Computed values

PBE+U run on MnZnSnO4 (Pnma) finished: unit cell dimension a = 10.88 angstrom, unit-cell parameter b = 6.347 angstrom, unit-cell parameter c = 5.324 angstrom
PBE+U run on CoF2 (P42/mnm), -1.2% biaxial strain in the (001) plane finished: largest single-site spin moment (m_max) = 2.800 μ_B; vs experimental value: unstrained CoF2 (rutile, P42/mnm): ordered moment 2.57 μB (powder, for Co, neutron diffraction)
DFT (LDA) run on beta-tin(II) selenide finished: cell volume per atom = 25.5 Å³ per atom; vs experimental value: SnSe (Fm-3m): volume 27.27 Å³/atom (diffraction)
DFT-PBE run on Sc3InBN5 (R3m) finished: volumetric mass density = 5.162 g cm⁻³, average distance from each atom to its closest neighbor = 2.175 angstrom, unit cell dimension a = 3.143 angstrom, unit-cell parameter c = 37.30 angstrom, mean B-site bond distance (CN = 6) = 2.046 angstrom
PBE+D3(BJ) run on ordered WSe0.25Te1.75 (Pm), +1.5% isotropic strain within the (001) plane finished: DOS near E_F (about ±0.4 eV) = 0.306 states/eV per atom, energy relative to the unstrained structure = 5.569 meV per atom, ⟨σ_∥⟩ (tension positive) = 2.437 GPa
revPBE run on CoPtAgAl (F-43m) (remark: doubtful) finished: total magnetic moment per atom = 0.33 μB/atom
DFT-PBEsol run on Sr2CeWS6 (P4/mmm), under an applied pressure of 8 GPa finished: cell volume per atom = 22.3 Å³ per atom
PW91 run on Pb2Hg2Se3Te (Pm) finished: calculated min. direct gap = 0.661 eV
DFT-PBEsol run on silver orthovanadate (Ag3VO4) (C2/c) finished: conduction-band effective mass = 1.27 m_0
GW (G0W0 from PBE) run on ordered Hf0.5Ti0.5O2 (P-4m2), lattice fixed to that of HfZrO4 finished: calculated band-gap energy = 3.40 eV; vs experimental value: Hf0.5Ti0.5O2 (orthorhombic, Pbcn): optical gap 3.42 eV (film, annealed, indirect allowed transition, XPS Hf:Ti 0.38:0.62, optical absorption)
rVV10 run on GeBiGa3Te7 (P3m1), +0.75% biaxial strain in the (0001) plane (remark: doubtful: the average over energy may be far from the value at the Fermi level itself, and can even change the other way) finished: DOS near E_F (about ±0.4 eV) = 0.468 states/eV per atom
Stillinger-Weber (force field) run on ordered Cd0.5Zn0.5Se0.5Te0.5 (P3m1) finished: minimum optical phonon frequency ω_min at the Γ point (imaginary modes negative) = 69.00 cm⁻¹
rigid-ion Morse (force field) run on ordered Si0.75Ge0.25O2 (P1) finished: cell volume per atom = 18.9 Å³ per atom
DFT-PBE run on Pt3PdSi4 (Pm), uniaxial strain ε = -1% along [100] finished: calculated band-gap energy = 0.00 eV
SevenNet-l3i5 (machine-learned potential) run on Si2As2O (Cmc2_1) finished: arithmetic mean of the Voigt and Reuss shear moduli = 23.38 GPa, E_Hill = 55.71 GPa, Poisson's ratio (Voigt–Reuss–Hill average) = 0.192, longitudinal wave velocity of the polycrystalline aggregate = 4.090 km s⁻¹, polycrystalline shear wave velocity = 2.527 km s⁻¹, θ_D from the mean sound velocity = 305.0 K
DFT (r2SCAN) run on ordered MoSe1.5Te0.5 (P-6m2), 15% unlike-species pairs, P3m1 ordering (remark: doubtful: it includes the strain energy of another functional's geometry) finished: E_rel (reference: P3m1 ordering, 6% unlike pairs) = 1.109 meV per atom